CuZn (Pm-3m), on the lattice of AuZn
functional: DFT-PBEsol
bulk modulus: 35 GPa
experiment: unstrained CuZn (Pm-3m): bulk modulus 116.2 GPa (298 K, adiabatic)

rocksalt silver(I) chloride
functional: revPBE
bulk modulus: 33 GPa
experiment: bulk modulus 44 GPa

tetragonal TiFePt3Ni3 (No. 115)
functional: EAM (force field)
bulk modulus: 193 GPa

trigonal HgMnS2 (No. 156)
functional: DFT (LDA)
remark: not the ground state
bulk modulus: 69 GPa

orthorhombic MnPtNi2 (No. 25)
functional: SevenNet-0 (machine-learned potential)
bulk modulus: 170 GPa

AgGaTe2 (I-42d)
functional: MACE-MPA-0 (machine-learned potential)
bulk modulus: 37 GPa
experiment: bulk modulus 35.7 GPa (chalcopyrite)

monoclinic Co2Ni2SiGe3 (No. 6)
functional: MACE-MPA-0 (machine-learned potential)
bulk modulus: 149 GPa

tetragonal MnHg (No. 123), in the PdHg lattice
functional: DFT-r2SCAN
bulk modulus: 102 GPa